First-principles data

Compound & Symmetry & Case & Method & Remark & Result & lab value \\
\hline
CuAu-ordered AlGaN2 & - & - & PET-MAD-S 1.6 (machine-learned potential) & without LO-TO splitting & maximum zone-center phonon frequency (no LO-TO splitting) 697 1/cm & - \\
MoSiC2 & P3m1 & - & r²SCAN+SOC & - & cell volume per atom 11.6 Å^3/atom & - \\
Pb2FeTaO6 & Fm-3m & at 4 GPa & PBEsol & - & total magnetic moment per atom 0.49 Bohr magnetons per atom & - \\
SiS2 & C2 & - & PBE+D3 & - & average electron effective mass 0.64 m0 & - \\
TiSiC2 & P3m1 & +2.4% biaxial strain in the (0001) plane & r2SCAN & - & theoretical energy band gap 1.50 eV & - \\
Sn2GeSiO8 & C2 & -1% biaxial strain in the (001) plane & PBE & doubtful & hole eff. mass (directional harmonic avg.) 4.059 m0 & - \\
InBi & Immm & -1% uniaxial strain along [100] & PBEsol & - & cell volume per atom 28.8 Å^3/atom & unstrained InBi (P4/nmm): volume 29.88 Å³/atom (diffraction) \\
CdHgZn2S4 & P3m1 & -1.2% biaxial strain parallel to (0001) & PBEsol0 & - & theoretical energy band gap 2.16 eV & - \\